DFT results

According to GFN1-xTB (tight binding), orthorhombic ordered Sn0.25Si0.75 in Pmn2_1, no. 31 has a V/N of 24.2 Å^3/atom.

According to DFT (LDA), CuAu-type AIS has a V/N of 23.3 Å^3/atom. Measurements on AgInS2 (R-3m) find a volume of 19.76 Å³/atom (diffraction).

At the DFT (PBEsol) level, orthorhombic barium lead titanium oxide BaPbTi2O6 in Pmc2_1, no. 26 ((2,2) superlattice) shows a V/N of 12.6 Å^3/atom.

According to DFT (PBE), trigonal Al2B2N2AsP in P3m1, no. 156 ((2,2) superlattice) has a V/N of 12.1 Å^3/atom.